DFT results

Task: estimate the DFT-LDA result for full-Heusler HfNi2Sn.
Answer: density of states within about 0.2 eV of the Fermi level 0.532 states/eV per atom and mean Fermi velocity 4.009 10⁵ m/s

Q: What does GGA-PBEsol give for hexagonal Mn3Ge (ε_[0001] = -0.75%, uniaxial)?
A: The density of states within about 0.2 eV of the Fermi level is 1.286 states/eV per atom, the spin polarisation near the Fermi level is 53.00 %, the largest spin moment on one atom is 1.448 μB, the energy relative to the unstrained cell is 0.684 meV/atom and the uniaxial stress, positive in tension is -2.612 GPa.
Experiment gives unstrained Mn3Ge (hexagonal, breathing kagome, P63/mmc) an ordered moment of 2.2 μB (for Mn, 10 K, polarized neutron diffraction).

Task: estimate the rVV10 result for GaSbSeTe2 (space group C2/m).
Answer: density of states within about 0.2 eV of the Fermi level 0.114 states/eV per atom

Task: estimate the r2SCAN+SOC result for In4NPAs2 (space group P3m1, #156) ((10-10) biaxial strain, ε = +3%).
Answer: density of states within about 0.2 eV of the Fermi level 0.089 states/eV per atom, energy relative to the unstrained cell 15.85 meV/atom and mean in-plane stress, positive in tension 3.405 GPa